Simulation summary

We ran DFT-PBE on CdGePbTe4 (space group I-4, tetragonal) and found that its calculated Eg^dir is 0.883 eV.
We ran DFT-PBEsol on PbSrZr2O6 (space group Fm-3m) (on the lattice of PbSrTi2O6) and found that its average nearest-neighbor distance is 2.115 Å and its average Zr-site bond length (6 nearest neighbors) is 1.953 Å.
When CaF2-type cobalt disilicide (-1.5% uniaxial strain along [110]) is calculated with DFT-r2SCAN, the density of states N(E) averaged over approximately EF ± 0.2 eV is 0.313 states/eV per atom and the average Fermi velocity is 7.959 10⁵ m/s.
As measured, unstrained C5Ti8 (trigonal ordered, R-3m) has a = 6.115, c = 14.9 Å. We ran DFT-PBEsol on C5Ti8 (space group R-3m, rhombohedral) (+0.5% biaxial strain in the (0001) plane) and found that its unit-cell edge length a is 6.105 Å, its unit-cell edge length c is 14.69 Å, its D_calc is 4.655 g/cc, its average nearest-neighbor distance is 2.101 Å, its minimum distance from Ti to its nearest neighbors is 2.090 Å and its longest Ti bond length in the first coordination shell is 2.152 Å.
When unstrained SnO2 (P42/mnm) is measured, the volume is 11.92 Å³/atom (diffraction). When rutile tin dioxide (+0.75% uniaxial strain along [100]) is calculated with DFT-r2SCAN, the V/N is 12.2 A^3/atom.
We ran GLLB-SC on double perovskite AgCs2F6In (space group Fm-3m, cubic) (+3% uniaxial strain along [001]) (remark: doubtful) and found that its reciprocal of the direction-averaged inverse hole effective mass is 1.823 m_0.
We ran MACE-MPA-0 (machine-learned potential) on Li2MnS4Sn (space group I-42m, tetragonal) and found that its bulk elastic modulus is 41 GPa.
We ran rev-vdW-DF2 on C2GeSi (space group P-6m2, hexagonal) (-1.5% biaxial strain in the (10-10) plane) (remark: without LO-TO splitting) and found that its maximum zone-center phonon frequency (no LO-TO splitting) is 931 1/cm.